Simulation summary

A F substitutional on O (site 5 of 5) in ReWO₆ (Pmma, #51) (1 of 24 replaced) was studied in DFT (PBEsol) (remark: doubtful), where its energy of substitution equals -1.37 eV.

Within DFT (PBEsol), the (010) facet of orthorhombic PbCsBr₃ (film 9.1 angstroms in thickness) is found to have an electron affinity χ of 2.74 eV.

2H-CuScO₂ (P6₃/mmc, #194) was studied in MACE-MPA-0 (machine-learned potential), where its formation enthalpy equals -2.51 eV per atom.

Pb2CGe (R3m) was studied in PET-OMat-S (machine-learned potential) (remark: without LO-TO splitting), where its highest phonon wavenumber at q = 0 (without LO–TO splitting) equals 414 cm⁻¹.

Within SevenNet-0 (machine-learned potential), a Ga substitutional on Sn (site 1 of 3) in Sn₃GeO₈ (P2, #3) (1 of 6 replaced) is found to have an energy of substitution of 0.99 eV.

Within revPBE+D3(BJ), a neutral Ag vacancy defect (next to 1 Bi, 3 In and 10 Li) in BiInAg₂Li₄ (R3m, #160) (32-atom supercell) is found to have a DOS within ~0.4 eV of EF of 0.266 states/eV per atom.

Within PET-OMat-S (machine-learned potential), Bi substituting for Se (site 3 of 6) in Pt4SSe6Te (P3m1) (1 in 24) (remark: doubtful: it includes the strain energy of another functional's geometry) is found to have an energy of substitution of 0.35 eV.

Within DFT (PBE), the (11-20) facet of anti-CdCl2-type Y₂C (film 9.0 angstroms in thickness) is found to have a work function of 2.75 eV. In the lab, Y2C (R-3m) shows a work function of 2.9 eV (polycrystal, photoelectron spectroscopy).

Within DFT (PBEsol), Mo₄ZrHf (F-43m, #216) is found to have a length of lattice vector a of 7.514 angstrom.

The (11-20) surface of wurtzite InN (P63mc) (7.1 Å film) was studied in r²SCAN+D3(BJ), where its ionisation energy equals 5.46 eV.

The (11-20) facet of HgZnSSe (P3m1, #156) (film 8.3 angstroms in thickness) was studied in Stillinger-Weber (force field), where its surface energy γ equals 0.79 J/m^2.

Within r²SCAN+rVV10, a neutral P vacancy in AlPS2Se2 (P-4) (24-atom cell) is found to have a theoretical max. energy gap near EF of 1.436 eV and a theoretical energy separation between the highest filled and lowest empty states of 0.000 eV.

A neutral Mo antisite on the Nb site in MoNbSe₄ (P-6m2, #187) (24-atom supercell) was studied in SCAN (remark: doubtful), where its DOS within ~0.4 eV of EF equals 0.278 states/eV per atom.

The (11-20) facet of Al₂AsP (P3m1, #156) (film 3.9 angstroms in thickness) was studied in DFT (PBE), where its theoretical Eg equals 2.14 eV.

The (11-20) facet of MoTaCN (P3m1, #156) (film 5.8 angstroms in thickness) was studied in PET-OMat-S (machine-learned potential), where its surface energy γ equals 2.01 J/m^2.

A neutral Al antisite on the In site (site 1 of 2) in GaAl₂In₃N₆ (Cm, #8) (36 atoms per supercell, pure elements as reference) was studied in DFT (PBEsol), where its E_f equals -3.16 eV.